Computed values

formula, space group, system, method, result, measured
SnS2O8, "C2/m, #12", -, GW (G₀W₀@HSE06), computed band gap 6.58 eV, -
NpNi2Si2, "I4/mmm, #139", -, rMS-RPBEl, magnetization M 0.00 μB per atom, -
Rh3Au, "Pm-3m, #221", -, r²SCAN, incompressibility 241 GPa, -
Ba2AgCd4Al3, "P-4m2, #115", -, LAK, average DOS within approximately ±0.2 eV of the Fermi level 0.418 states/eV per atom, -
LiCa2AgCl6, R3, at 1.5 GPa, LAK, median photon energy hν for optical transitions 10.04 eV, -
PtRh3Al, "Imm2, #44", -, GGA-PBEsol, incompressibility 253 GPa, -
C16H14IN3S2, P1, at 3 GPa, r2SCAN+D3(BJ), a 3.720 Å; b 7.486 Å; unit-cell edge length c 12.54 Å; density 2.122 g/cm³; mean distance to the closest neighbouring atom 1.215 Å; shortest bond length from H to its first coordination sphere 1.073 Å, -
RuAl2, "I4/mmm, #139", -1.5% (100) biaxial strain, LDA, computed band gap 0.00 eV, "unstrained RuAl2 (Fddd): band gap 0.3 eV (polycrystal, 95% dense, Arrhenius fit of resistivity above 500 K)"